{"formula": "PtSi", "sg": "P6_3/mmc", "xc": "GGA-PBE", "volume [Å³/atom]": 16.1, "lab value": "PtSi (Pnma): volume = 14.79 Å³/atom (diffraction)"}
{"formula": "AsBeLi", "sg": "P4/nmm", "case": "ε_[100] = +2%, uniaxial", "xc": "PET-OMat-S (machine-learned potential)", "volume [Å³/atom]": 14.7, "lab value": "unstrained AsBeLi (P4/nmm): volume = 14.57 Å³/atom (diffraction)"}
{"formula": "CaCl2", "sg": "P4_2/mnm", "xc": "SCAN", "volume [Å³/atom]": 28.1, "lab value": "CaCl2 (Pnnm): volume = 28.09 Å³/atom (diffraction)"}
{"formula": "zincblende BP", "case": "(001) biaxial strain, ε = +3%", "xc": "GGA-PBE", "volume [Å³/atom]": 12.3, "lab value": "unstrained BP (F-43m): volume = 11.68 Å³/atom (diffraction)"}
{"formula": "AuCuSn2", "sg": "P-3m1", "case": "-3% uniaxial strain along [1-100]", "xc": "PET-MAD-S 1.6 (machine-learned potential)", "volume [Å³/atom]": 20.5}
{"formula": "FeGa2O12P3", "sg": "C2", "xc": "PBE+U", "volume [Å³/atom]": 14.0}
{"formula": "AlC2CdZr4", "sg": "P-6m2", "case": "(0001) biaxial strain, ε = -0.75%", "xc": "PET-OMAD-S (machine-learned potential)", "volume [Å³/atom]": 17.2}
{"formula": "GeSi", "sg": "P-3m1", "case": "ε_[0001] = -4.5%, uniaxial", "xc": "Tersoff (force field)", "volume [Å³/atom]": 20.7}